Computed values

crystal & space group & case & expt. & theory & remark & result \\
\hline
HgCdSe$_2$ & I$\bar{4}$2d, No. 122 & - & - & DFT-r2SCAN & without LO-TO splitting & highest Γ-point phonon frequency 185 cm-1 \\
GaY$_3$Se$_2$ & Immm, No. 71 & (001)-plane biaxial strain: -2% & - & DFT-PBEsol & - & cell volume per atom 23.0 Å³/atom \\
alpha-Ta & - & (111)-plane biaxial strain: -1.5% & unstrained Ta (Im-3m): volume 18.01 Å³/atom (diffraction) & MS-B86bl & - & cell volume per atom 17.5 Å³/atom \\
B$_3$AlN$_3$As & Cm, No. 8 & - & - & DFT-r2SCAN & - & cell volume per atom 8.8 Å³/atom \\
Zn$_2$CuLa & R3m, No. 160 & - & - & vdW-DF-C09 & - & density of states within about 0.2 eV of the Fermi energy 0.685 states/eV per atom; mean Fermi speed 3.995 10⁵ m/s \\
CaMg2SbAs & P3m1 & - & - & PET-OMAD-S (machine-learned potential) & - & cell volume per atom 25.3 Å³/atom \\
B$_2$AsSb & R3m, No. 160 & constrained to the B$_2$PSb lattice & - & DFT-r2SCAN & without LO-TO splitting & highest Γ-point phonon frequency 741 cm-1 \\
Ta2TiN3 & P-62c & - & - & WC & doubtful: it includes the strain energy of another functional's geometry & E$_{form}$ -1.71 eV/atom \\
Al$_6$PdSc$_2$ & P$\bar{3}$m1, No. 164 & - & - & DFT-PBEsol & - & E$_{form}$ -0.50 eV/atom \\
Zn$_3$Pt$_2$Y & Imm2, No. 44 & - & - & MACE-MPA-0 (machine-learned potential) & - & cell volume per atom 17.2 Å³/atom \\
Ni$_6$GeSi$_2$ & P$\bar{6}$, No. 174 & - & - & SevenNet-l3i5 (machine-learned potential) & doubtful: it relaxed to a cell whose proportions differ from the given one's by over 8% & second-order elastic constant C$_{44}$ 75.71 GPa; Poisson's ratio from the Hill-averaged bulk and shear moduli 0.386; polycrystalline longitudinal elastic wave velocity v$_l$ 5.377 km s⁻¹; polycrystalline transverse sound velocity 2.319 km s⁻¹; Debye temperature Θ$_D$ from the average sound velocity 345.5 K \\
HfAs2 & P4/nmm & - & - & OFR2 & - & cell volume per atom 18.5 Å³/atom \\
PbAg$_2$O$_2$ & C2/c, No. 15 & (010)-plane biaxial strain: -1.2% & - & DFT-PBEsol & without LO-TO splitting & highest Γ-point phonon frequency 494 cm-1 \\
CuAgF$_6$ & R$\bar{3}$, No. 148 & (11$\bar{2}$0)-plane biaxial strain: -1.2% & - & DFT-HSE06 & - & unit-cell edge length c 13.40 angstrom; crystal density 4.685 g/cm^3; mean nearest-neighbour distance 1.894 angstrom; shortest F nearest-neighbour distance 1.869 angstrom; distance from F to its farthest first-shell neighbor 2.049 angstrom; strain along the (11$\bar{2}$0) plane normal 0.447 % \\
In2B5N4As3 & Cm & - & - & DFT-PBEsol & - & lowest zone-center optical phonon frequency (negative if imaginary) 33.93 cm-1 \\
Mg2GaSn & I4/mmm & - & - & DFT-r2SCAN & - & crystal density 4.676 g/cm^3; mean nearest-neighbour distance 3.065 angstrom; length of lattice vector a 4.494 angstrom; unit-cell edge length c 8.338 angstrom; mean Ga-site bond distance (CN = 12) 3.102 angstrom \\